Calculated properties

With the study of doping limits (r2SCAN+rVV10, against HSE06's band edges), we obtain for TlSe-type TlInS2 in I4/mcm a p-type Fermi-level pinning energy above the valence-band maximum of -0.43 eV and an n-type Fermi-level limit below E_C of 0.13 eV. Calculations on the (001) surface of Sc3Ta2S10 in P-1 with r2SCAN+D4 yield an IP of 6.4 eV. Calculations on TaSe3 in P2_1/m with rev-vdW-DF2 yield a theoretical density of 8.11 g/cm³, a ΔE vs. competing phases of 36 meV atom⁻¹ and a Fermi-level density of states of 0.26 per eV per atom. With r2SCAN, for its lowest face, we obtain for Li2Ba3B12Se3 in P-4m2 an E_surf of 0.19 J/m2. Calculations on olivine-type MgMnGeO4 with r2SCAN+U yield a theoretical density of 4.40 g/cm³ and a ΔE vs. competing phases of 4 meV atom⁻¹. Calculations on ScFe2 in Fd-3m with DFT (r2SCAN) yield a shear modulus of elasticity of 65 GPa and an elastic modulus of 164 GPa. Calculations on cubic SrGeO3 with r2SCAN (on a learned potential's structures, which DFT didn't relax again where its forces were small, with any size correction from that potential's own relaxations) yield an activation barrier for oxygen vacancy migration in three dimensions of 0.52 eV. Calculations on LiSrLa3ZnSb2O12 in P1 with DFT (r2SCAN) yield an E_form of -2.7 eV atom⁻¹. With r2SCAN+rVV10, we obtain for the (2-1-12) Cs3Y6Sb2AsTe6 surface in P-31m an IP of 4.2 eV. With DFT (r2SCAN), we obtain for the point defect H_i in Sc3Ni in Pnma a binding energy for single-H insertion of 0.87 eV, a ΔV_rel(H_i) of 1.3 Å³ and a ΔM_tot of the cell on adding one H atom of 2 μ_B. With DFT (r2SCAN), we obtain for the (100) FeZn2 surface in P4/mmm an E_surf of 1.2 J/m2. With DFT (r2SCAN), we obtain for AlB2-type ZrB2 a calculated E_g of 0.0 eV. With DFT (r2SCAN), we obtain for CuAsTe in Pnma a shear modulus of elasticity of 23 GPa and an elastic modulus of 61 GPa. With r2SCAN+rVV10, we obtain for Tl2TeCl6 in Fm-3m a magnetic moment of 0.0 Bohr magnetons per atom. Calculations on GdMnBi2 in P4/nmm with DFT (r2SCAN) yield a shear modulus of elasticity of 35 GPa and an elastic modulus of 87 GPa. Calculations on α-LiGaO2 with DFT (r2SCAN) yield a mean atomic volume of 9 Å3/atom. Experiment gives LiGaO2 (Pna21) a volume of 10.75 Å³/atom (diffraction). Calculations on Sc3AsS3 in Pm-3m with r2SCAN+rVV10 yield a shear modulus of elasticity of 62 GPa and an elastic modulus of 151 GPa. With DFT (r2SCAN), we obtain for Nb5N6 in P3_112 a calculated E_g of 0.0 eV. Calculations on Re7CN2 in P-3m1 with DFT (r2SCAN) yield a compression modulus of 419 GPa. With r2SCAN+rVV10, we obtain for Ti2Sn3TaSe3S3 in P6_3 a theoretical density of 6.01 g/cm³, a ΔE vs. competing phases of 109 meV atom⁻¹, a cohesive energy of 4.75 eV atom⁻¹ and a Fermi-level density of states of 0.45 per eV per atom. With DFT (r2SCAN), we obtain for BaMn15S16 in Cm a theoretical density of 3.44 g/cm³, a ΔE vs. competing phases of 41 meV atom⁻¹ and a cohesive energy of 4.22 eV atom⁻¹. With r2SCAN+rVV10, we obtain for AgMg2AlSe4 in I-42m a theoretical density of 4.12 g/cm³, a ΔE vs. competing phases of 10 meV atom⁻¹ and a cohesive energy of 3.75 eV atom⁻¹. Calculations on Lu2Hf3 in Cmcm with DFT (r2SCAN) yield a compression modulus of 76 GPa. Calculations on Sr2OSe in Pmmn with hybrid DFT (HSE06) yield a calculated E_g of 3.2 eV.